Computed values

| Crystal | Symmetry | Case | Method | Remark | Result | measured |
|---|---|---|---|---|---|---|
| Al2GaB2N5 | Imm2, #44 | (010) surface plane, 21.4 Å thick layer | GW (G0W0@r2SCAN) | - | calculated band gap 3.5 eV | - |
| magnesium orthosilicate | Fd-3m, #227 | Se at the O position, sublattice concentration 1/16 | r²SCAN | - | cell parameter a 8.277 Å; average distance from the dopant atom to the nearest neighboring atom 2.126 Å; per-atom volume change ΔV/V0 8.142 % | - |
| Ga4N3As | Pm, #6 | Si at the As position, sublattice concentration 1/4 | PBEsol | - | substitution energy 0.5 eV | - |
| Cu2AgLi3P2S8 | C2, #5 | - | sX-LDA | - | calculated band gap 3.0 eV | - |
| intermetallic NbVMn2 | - | slab cut parallel to the (110) plane, slab thickness of about 10 Å | r²SCAN | - | N(E) within ~0.2 eV of EF 0.743 states/eV per atom | - |
| intermetallic ScZrInGa | P4mm, #99 | (110) surface plane, 8.7 Å thick layer | PET-MAD-S 1.6 (machine-learned potential) | - | surface energy 1.3 J/m^2 | - |
| Ge7C | Imm2 | neutral C-on-Ge antisite (site 2 of 7), 32-atom cell | HSE06 | - | calculated electronic gap between occupied and empty levels 0.159 eV | - |
| Cd2HgZn5S8 (cadmium mercury zinc sulfide) | P1, #1 | neutral Zn monovacancy (site 1 of 5), 32-atom supercell | rVV10 | - | calculated width of the largest electronic gap close to EF 1.239 eV; calculated electronic gap between occupied and empty levels 0.000 eV | - |
| Nb5Pd4Au | P4/mmm | (110) surface, 3.9 Å film | HSE06 | doubtful: it includes the strain energy of another functional's geometry | surface energy 2.1 J/m^2 | - |
| CsRbTlSb (cesium rubidium thallium antimonide) | Imm2, #44 | (100) surface plane, 6.9 Å thick layer | PBEsol | - | surface energy 0.3 J/m^2 | - |
| CuAgAs2O4 | P1 | - | PBEsol | doubtful: two programs disagree under PBEsol | VRH Poisson's ratio 0.287; longitudinal wave speed cL in a polycrystal 3.119 km s⁻¹; transverse wave speed cT in a polycrystalline solid 1.705 km s⁻¹; Debye temperature (elastic) 227.3 K | - |
| MgY2Al | P4/mmm | Zn substituting for Al, 1 in 8 | HSE03 | - | N(E) within ~0.4 eV of EF 0.631 states/eV per atom | - |
| Ti3CoS6 | R-3 | neutral S vacancy, 30-atom cell, from the pure elements | r²SCAN | - | E_f 3.0 eV | - |
| SnGe3S2Se2 | Cm, #8 | neutral Ge antisite on the Sn site (3-fold site), 32-atom supercell, elemental reference states | LDA | doubtful: it includes the strain energy of another functional's geometry | E_f 0.6 eV | - |
| Ga6P5As | P31m, #157 | C at the P position (site 1 of 2), sublattice concentration 1/15 | r²SCAN | doubtful | substitution energy 2.8 eV | - |
| Mn3Sb2 (manganese antimonide) | R-3m, #166 | (10-11) surface plane, 4.5 Å thick layer | vdW-DF-cx+SOC | doubtful | calculated band gap 0.0 eV | - |
| InSiTe3 | C2/m | - | rVV10 | - | bulk modulus B0 26 GPa | - |
| CoCuO3 | R-3 | (11-20) surface, 9.7 Å film | HSE06 | doubtful | electron affinity (EA) 6.2 eV | - |
| double perovskite CdBa2TeO6 | - | - | r2SCAN+D3(BJ)-ATM | - | calculated direct band gap 1.929 eV | CdBa2TeO6 (I4/m): band gap = 3.3 eV (powder, diffuse reflectance) |
| Y2Pt3AlSi4 (yttrium platinum aluminum silicide) | P-4m2, #115 | - | r2SCAN+SOC | - | N(E) within ~0.4 eV of EF 0.271 states/eV per atom | - |
| ScBiRu2O6 (scandium bismuth ruthenium oxide) | R3, #146 | Mg at the Sc position, sublattice concentration 1/4 | BEEF-vdW | doubtful: it includes the strain energy of another functional's geometry | substitution energy 2.2 eV | - |
| intermetallic Nb5Pt4Cu | P4/mmm, #123 | (110) surface plane, 7.9 Å thick layer | HSE06 | - | calculated band gap 0.0 eV | - |
| intermetallic ScZr4In5 | P4/mmm, #123 | (101) surface plane, 9.3 Å thick layer | HSE03 | - | calculated band gap 0.0 eV | - |
| La4Y2Sn3N2 (lanthanum yttrium tin nitride) | Imm2, #44 | - | HSE06 | doubtful: it includes the strain energy of another functional's geometry | enthalpy of mixing ΔH_mix from the I4/mmm end members La6Sn3N2 and Y6Sn3N2 36.06 meV per atom | - |